DFT results

- Li2ZnSnSe4 [I-4], Fe substituting for Zn, 1 in 4: DFT-PBE substitution energy 1.28 eV
- 2H-SSeW: PBE+D3(BJ) calculated smallest direct gap 1.719 eV [experiment: SSeW (alloy, P63/mmc): optical gap = 1.77 eV (1 layer, micro-photoluminescence peak)]
- Au3In [I4/mmm, no. 139], (100)-oriented surface, film 8.3 angstroms in thickness: DFT-PBE (remark: doubtful: it includes the strain energy of another functional's geometry) surface energy 0.70 J/m²
- Mo3S4Se2 [Cm, no. 8], sheet, number of layers: 2: PBE+D3(BJ) cleavage energy 0.58 J/m²
- InGaS2 [P-6m2], Cd substituting for In, 12.5% Cd: vdW-DF-cx calculated widest gap near the Fermi level 0.676 eV, calculated gap between filled and empty levels 0.000 eV
- cubic ClCsO4: DFT-PBE calculated widest gap near the Fermi level 5.338 eV, calculated gap between filled and empty levels 5.338 eV
- Mg2Cd4SeTe5 [Cm]: DFT-PBEsol mean electron effective mass 0.10 electron masses
- Hf2Se4Te2Zr [C2/m, no. 12]: r²SCAN+D3(BJ) mean distance from Hf to its 6 nearest neighbours 2.769 Å
- Bi2Cu [I4/mcm, no. 140], (101)-oriented surface, film 8.8 angstroms in thickness: DFT-PBE work function 4.10 eV
- NiSn2Zn [P-3m1, no. 164]: DFT (LDA) density of states within about 0.2 eV of the Fermi level 0.390 states/eV per atom, mean Fermi velocity 8.832 10⁵ m/s
- Ba2KNa3O8Sn2 [P1, no. 1]: DFT-PBEsol (remark: doubtful) hole mass (harmonic mean over directions) 2.342 m_e
- GeSi5N8 [Pm]: DFT-r2SCAN static dielectric constant 7.9